DFT results

monoclinic BiSb3Se3Te3 (space group #8), free-standing 2D crystal, 1 layer by PBE0@PBE → ionization potential 5.70 eV
Hf3TaS3Se5, Cl_{S} (site 3 of 3) in a sheet, 16.7% Cl by LDA → work function 5.15 eV
wurtzite MgO by LAK (remark: doubtful: it includes the strain energy of another functional's geometry) → energy of formation -2.94 eV per atom [experimental value: MgO (Fm-3m): formation enthalpy -601.6 kJ/mol (298 K, microcrystal)]
rhombohedral copper silver oxide (Cu3AgO2) (space group #166) by MACE-MPA-0 (machine-learned potential) → energy of formation -0.44 eV per atom
beta-NiMn(110), 10.3 Å film by PBE → surface energy 1.74 J/m²
corundum-type In2O3 (space group #167) by r2SCAN → volume 12.8 Å³ per atom [experimental value: volume 12.61 Å³/atom (diffraction)]
hexagonal BAs (space group #194), free-standing 2D crystal, 2 layers by optB88-vdW → electron affinity 4.70 eV
HfO2 (space group P42/nmc), (101) surface, 11.7 Å film by HSE06@PBE → theoretical band gap 6.06 eV [experimental value: bulk HfO2 (phase not stated): band gap 6.0 eV]
monoclinic Zn2VAsO7 (space group #8), N_{O} (site 3 of 5), 1 in 21 by PBEsol → substitution energy 4.72 eV
tetragonal Hg5S4Se(100) (space group #119), 6.3 Å film by WC → ionization potential 5.46 eV
monoclinic GeSi2N4 (space group #6), neutral V_{N} (site 5 of 8), 28-atom cell, from the pure elements by PBE (remark: doubtful: it includes the strain energy of another functional's geometry) → defect formation energy 4.12 eV
Zr2CSe (space group R-3m) by PBEsol → lattice constant a 3.451 Å, lattice constant c 18.75 Å
Zr2Ta5C7 (space group C2/m), neutral C vacancy (site 2 of 4), 28-atom cell, from the pure elements by PET-OMat-S (machine-learned potential) → defect formation energy 0.59 eV
InAl2Sb3 (space group P3m1) by r2SCAN → volume 31.3 Å³ per atom
Na2ZrSe3 (space group P-1) by HSE06@PBE → theoretical band gap 2.31 eV
tetragonal Sc3Pb intermetallic (space group #139) by PET-MAD-S 1.6 (machine-learned potential) → energy of formation -0.36 eV per atom